When W (Im-3m) is measured, the C44 is 151.4 GPa (cubic, single crystal, 293 K), the Poisson's ratio is 0.27 (polycrystal, 298 K, typical value, isotropic), the longitudinal speed of sound is 5200 m/s (typical value), the transverse speed of sound is 2.89 km/s (polycrystal, 295 K) and the Debye temperature is 400 K (compiled low-temperature limit). PBEsol predicts that bcc W has an elastic constant C44 of 152.9 GPa, a Poisson's ratio (Hill average) of 0.291, a longitudinal speed of sound in a polycrystal of 5.246 km/s, a transverse speed of sound in a polycrystal of 2.848 km/s and an elastic Debye temperature of 377.9 K.